{"compound": "E-phase TiNiSi", "system": "(001) plane strained biaxially by -1.5%", "method": "GGA-PBEsol", "DOS within ~0.4 eV of EF [states/eV per atom]": 0.512, "strain energy Es [meV/atom]": 6.724, "average of the two in-plane principal stresses (tension taken as positive) [GPa]": -5.471}
{"compound": "Ba3Ti2SnO9", "space_group": "Cmmm", "system": "+1.12% shear strain between [010] and [100]", "method": "r²SCAN", "average distance from each atom to its closest neighbor [Å]": 2.155, "shortest O nearest-neighbour distance [Å]": 1.959, "distance from O to its farthest first-shell neighbor [Å]": 2.093}
{"compound": "CuPt-ordered InGaSb2", "system": "at a pressure of 4 GPa", "method": "PBE+D3(BJ)", "minimum optical phonon frequency ω_min at the Γ point (imaginary modes negative) [1/cm]": 22.99}
{"compound": "omeiite (OsAs2)", "method": "r²SCAN", "θD^el [K]": 447.2}
{"compound": "phase III KNO3", "system": "uniaxial strain ε = +1% along [1-100]", "observed": "unstrained KNO3 (Pnma): static permittivity = 5 (298 K, at 60 MHz)", "method": "GGA-PBE", "ε(0)": 5.0}
{"compound": "Hf2Ti3VN6", "space_group": "Cm", "system": "+1% uniaxial strain along [001]", "method": "GGA-PBEsol", "DOS within ~0.4 eV of EF [states/eV per atom]": 0.405, "strain energy Es [meV/atom]": 1.278, "applied uniaxial stress (σ > 0 for tension) [GPa]": 4.185}
{"compound": "trigonal Se", "space_group": "P3221", "observed": "volume = 27.10 Å³/atom (diffraction)", "method": "GGA-PBEsol", "remark": "doubtful: it relaxed to a cell whose proportions differ from the given one's by over 8%", "V/N [A^3/atom]": 24.1}
{"compound": "SnTiS2Se2", "space_group": "P3m1", "system": "(0001) plane strained biaxially by +0.5%", "method": "DFT-LDA", "V/N [A^3/atom]": 21.1}
{"compound": "Li4SnO4", "space_group": "P-1", "method": "GGA-PBE", "remark": "doubtful: it includes the strain energy of another functional's geometry", "ΔHf [eV atom⁻¹]": -1.80}
{"compound": "Sr2FeTaO6", "space_group": "P4/mmm", "method": "SevenNet-0 (machine-learned potential)", "minimum optical phonon frequency ω_min at the Γ point (imaginary modes negative) [1/cm]": 66.66}
{"compound": "PbZnO2", "space_group": "P4mm", "system": "+2.4% uniaxial strain along [110]", "method": "DFT-LDA", "remark": "doubtful", "hole effective mass (harmonic mean over directions) [m₀]": 0.836}
{"compound": "Pb2ZrVS6", "space_group": "P-3m1", "method": "SevenNet-l3i5 (machine-learned potential)", "minimum optical phonon frequency ω_min at the Γ point (imaginary modes negative) [1/cm]": -101.0}
{"compound": "KScNb2O6", "space_group": "Amm2", "method": "MACE-MPA-0 (machine-learned potential)", "bulk elastic modulus [GPa]": 137}
{"compound": "body-centered cubic V", "observed": "bulk modulus = 158 GPa", "method": "GGA-PBE", "bulk elastic modulus [GPa]": 180}
{"compound": "TiSi2", "space_group": "Immm", "observed": "TiSi2 (Fddd): volume = 14.14 Å³/atom (diffraction)", "method": "GGA-PBEsol", "V/N [A^3/atom]": 13.8}
{"compound": "La4N2Te3", "space_group": "Pnnm", "method": "HSE", "calculated smallest valence-to-conduction band gap at the same k-point [eV]": 1.302}
{"compound": "Al2BiSe4", "space_group": "P4/nnc", "system": "on the lattice of Ga2BiSe4", "method": "MS2", "CBM effective mass [m₀]": 0.64}
{"compound": "cubic perovskite PbTiO3", "observed": "PbTiO3 (P4mm): volume = 12.67 Å³/atom (158 K, diffraction)", "method": "GGA-PBE", "V/N [A^3/atom]": 12.5}
{"compound": "Rh2O3(III)-type In2O3", "system": "strained +2.25% in shear between [100] and [001]", "method": "r2SCAN+D3(BJ)-ATM", "remark": "doubtful", "hole effective mass (harmonic mean over directions) [m₀]": 2.488}
{"compound": "InB3N4", "space_group": "Pmm2", "method": "DFT-LDA", "DOS within ~0.2 eV of EF [states/eV per atom]": 0.118}
{"compound": "Hf2Zr2C3P", "space_group": "R-3m", "method": "optB88-vdW", "ΔHf [eV atom⁻¹]": -1.14}
{"compound": "cubic K2SnBr6", "space_group": "Fm-3m", "system": "-1% biaxial strain in the (110) plane", "method": "PET-MAD-S 1.6 (machine-learned potential)", "minimum optical phonon frequency ω_min at the Γ point (imaginary modes negative) [1/cm]": -32.24}
{"compound": "monoclinic HfO2", "space_group": "P2_1/c", "system": "(001) plane strained biaxially by +2.4%", "observed": "HfO2 (P21/c): a = 5.117, b = 5.175, c = 5.291 Å (on the paper's own axes); unstrained HfO2 (monoclinic, P21/c): density = 10.3 g/cm³ (powder)", "method": "GGA-PBEsol", "cell parameter a [Å]": 5.200, "unit-cell edge length b [Å]": 5.280, "c-axis lattice parameter [Å]": 5.154, "density [g/cc]": 10.05, "average distance from each atom to its closest neighbor [Å]": 2.097, "shortest O nearest-neighbour distance [Å]": 2.068}
{"compound": "BaSrNb2O6", "space_group": "Fm-3m", "method": "MACE-MPA-0 (machine-learned potential)", "ΔHf [eV atom⁻¹]": -2.91}
{"compound": "Li4Zr2SiGeO10", "space_group": "P-4m2", "method": "GGA-PBEsol", "CBM effective mass [m₀]": 0.94}
{"compound": "TaP2", "space_group": "C2/m", "observed": "density = 8.41 g/cm³ (NbAs2 type), a = 8.869, b = 3.269, c = 7.499 Å (single crystal, single-crystal X-ray diffraction, on the paper's own axes)", "method": "GGA-PBEsol", "density [g/cc]": 8.611, "average distance from each atom to its closest neighbor [Å]": 2.447, "cell parameter a [Å]": 8.832, "unit-cell edge length b [Å]": 3.249, "c-axis lattice parameter [Å]": 7.480, "conventional-cell β [°]": 119.2}
{"compound": "LuTaS2Se2", "system": "sheet, on the lattice of InTaS2Se2", "method": "GGA-PBE", "average distance from each atom to its closest neighbor [Å]": 2.549, "thickness between the outermost atoms [Å]": 2.957, "⟨d⟩ from the Lu site to its 5 NNs [Å]": 2.731}
{"compound": "LiAgGeO3", "space_group": "Pmm2", "method": "GGA-PBE", "ΔHf [eV atom⁻¹]": -1.32}
{"compound": "CsCl-type MnNi", "system": "(110) plane strained biaxially by +1.2%", "observed": "unstrained MnNi (Pm-3m): volume = 13.23 Å³/atom (diffraction)", "method": "MEAM (force field)", "remark": "not the ground state", "V/N [A^3/atom]": 11.8}
{"compound": "cubic BaSi2", "space_group": "P4_132", "observed": "BaSi2 (Pnma): formation enthalpy = -36.6 kcal/mol (298 K)", "method": "rSCAN", "remark": "doubtful: it includes the strain energy of another functional's geometry", "ΔHf [eV atom⁻¹]": -0.41}
{"compound": "W6Mn6B", "space_group": "Fd-3m", "method": "GGA-PBE", "magnetic moment [μB/atom]": 0.18}
{"compound": "hcp Ru", "space_group": "P63/mmc", "system": "-1% biaxial strain in the (0001) plane", "method": "EAM (force field)", "strain energy Es [meV/atom]": 6.239, "average of the two in-plane principal stresses (tension taken as positive) [GPa]": -7.767}